formula	space group	case	functional	remark	volume [Å³ per atom]	expt.
Sr₂ZrSnO₆	#225	-	MACE-MPA-0+D3(BJ) (machine-learned potential)	-	14	-
Zn₆S₅Se	#115	+4.5% [110] uniaxial strain	PET-OMat-S (machine-learned potential)	-	21	-
Al₂TeSe	#160	-	vdW-DF-C09	-	28	-
RuGe	#194	wurtzite-type initial configuration	LDA	-	18	-
In2GaAlO4	P-3m1	-	PBE	-	13	-
MnFe4	I4/mmm	-	PBE	doubtful	11	-
NaAlO₂	#227	-	PET-MAD-S 1.6 (machine-learned potential)	-	16	-
Al₂AsSb	#160	+1.5% (0001) biaxial strain	LDA	-	26	-
HfTi₄N₅	#87	-	r²SCAN	-	10	-
MgTiGeO5	Amm2	+2.4% biaxial strain in the (010) plane	PBEsol	-	11	-
beta-Hf	-	-	r²SCAN	-	22	Hf (P63/mmc): volume 22.35 Å³/atom (diffraction)
MgCd₂ZnS₄	#156	-0.8% [112̄0] uniaxial strain	PET-OMat-S (machine-learned potential)	-	24	-
cubic perovskite CaNbO₃	-	-	PBE	-	13	-
La₂TiGaO₆	#123	-	PBEsol	-	12	-
PbBi	#221	-	LAK	-	35	-
Ti₃MoAl₈	#38	-	r²SCAN	-	15	-